Crystal; Symmetry; System; Theory; V/N [A^3/atom]; lab value
CdHgZnSe3; Imm2; -; Stillinger-Weber (force field); 26.1; -
CuPt-type PtAg; -; -; PBE; 16.4; -
MoPt2Si3; Pmc21; (001)-plane biaxial strain: +1%; PET-OMAD-S (machine-learned potential); 14.7; unstrained MoPt2Si3 (Pmc21): volume = 14.57 Å³/atom (293 K, diffraction)
Na6AsBi; P-6m2; -; SevenNet-0 (machine-learned potential); 28.9; -
zinc-blende InP; F-43m; -; PBEsol; 25.4; volume = 25.03 Å³/atom (diffraction)
BaAl2ZrO6; P4/mmm; -; PBE; 10.8; -
SnSb; P6/mmm; -; r2SCAN; 28.1; SnSb (Fm-3m): volume = 28.79 Å³/atom (diffraction)
Mo3Nb3Al2C4; P-3m1; -1.5% uniaxial strain parallel to [11-20]; LAK; 13.2; -
Ti2PtPdSi4; Pm; -1% uniaxial strain parallel to [010]; PBE; 14.9; -
InN; P63/mmc; -; LDA; 12.9; InN (P63mc): volume = 15.39 Å³/atom (diffraction)
SnSi3C2Ge2; Amm2; at p = 1.5 GPa; SCAN; 16.2; -
GaCdInO4; R3m; -; MACE-MPA-0+D3(BJ) (machine-learned potential); 13.1; -
LaEuRu4Al6; P6/mmm; -; MACE-MPA-0 (machine-learned potential); 18.0; -
BiSbSeTe2; P21/m; (010)-plane biaxial strain: +1.6%; PBE+D3(BJ); 31.7; -
cubic perovskite LiSrH3; -; -; PBE; 11.2; -
TaNbCN; Imm2; -; PBE; 11.2; -
ordered Mo0.75W0.25S2; Imm2; +1.5% uniaxial strain parallel to [100]; LDA; 17.0; -
HgPbSSe; P3m1; -; PET-OMAD-S (machine-learned potential); 31.7; -
ordered GaTe0.5Se0.5; P-6m2; (0001)-plane biaxial strain: -2%; PET-OMat-S+D3(BJ) (machine-learned potential); 26.4; -
Sn2PbSi5; Cmm2; (001)-plane biaxial strain: +1%; r2SCAN; 25.9; -
La2LuAl3O9; Cmmm; -; PET-OMat-S+D3(BJ) (machine-learned potential); 10.5; -
WSn3Se8; P-3m1; -; rVV10; 25.7; -
ordered Ru3Ge0.5Si0.5; R-3m; -; PBEsol; 13.5; -
Ti2NbTa2C5; R3m; at p = 3 GPa; PBEsol; 10.5; -